Computed values

Experimentally, Ni3Fe (Pm-3m) has an ordered moment of 2.99 μB (Cu3Au type, for Fe, ordered state). According to HSE06, L12 Ni3Fe (space group Pm-3m) has an average DOS within approximately ±0.4 eV of the Fermi level of 0.219 states/eV per atom, a spin polarisation near the Fermi level of -0.80 % and a highest spin moment of any atom of 3.567 μ_B.
At the PBEsol level, Mg4Na2Cs2SbAs3 (space group No. 107) ((001) biaxial strain, ε∥ = -3.6%, ε⊥ = 0) shows a calculated lowest direct band-gap energy E_dir of 1.010 eV.
According to r²SCAN, Zn3Hg2S3Se2 (space group No. 160) has a conduction-band effective mass of 0.07 mₑ.
At the r2SCAN+rVV10 level, CsMg2Cd2P3 (space group R-3m) shows a directional harmonic mean hole mass ⟨1/mh*⟩⁻¹ of 0.198 mₑ.
At the PBEsol level, the Fe-Mo-Al compound Fe3MoAl2 (space group No. 156) shows an average volume per atom of 12.5 Å³/atom.
According to PBEsol, ordered Ti0.5Zr0.5Ni (space group No. 38) has an average DOS within approximately ±0.2 eV of the Fermi level of 0.738 states/eV per atom, a mean Fermi speed of 2.480 10⁵ m/s, a direction-averaged Drude plasma frequency of 3.289 eV and an orientationally averaged ρλ figure of merit of 15.38 10⁻¹⁶ Ω m².
At the HSE06 level, the Re-Al-Sn compound ReAlSn (space group No. 107) shows an average volume per atom of 16.2 Å³/atom.
At the PBEsol level, RhBa4AsBrCl (space group No. 10) (remark: doubtful) shows a one-third of the trace of the high-frequency dielectric tensor of 7.392 and an isotropically averaged refractive index n(λ → ∞) of 2.719.
According to r²SCAN, ordered GeS0.6Te0.4 (space group No. 12) has an E_f of -0.06 eV per atom.
When unstrained LaTaO4 (Cmc21) is measured, the volume is 13.72 Å³/atom (diffraction). According to PET-MAD-S 1.6 (machine-learned potential), orthorhombic lanthanum orthotantalate (-2.4% isotropic strain within the (010) plane) has an average volume per atom of 13.3 Å³/atom.
At the revTPSS level, In5AlP6 (space group P-4m2) shows a conduction-band effective mass of 0.09 mₑ.
According to MACE-MPA-0 (machine-learned potential), L12 AgPd3 has an average volume per atom of 16.0 Å³/atom.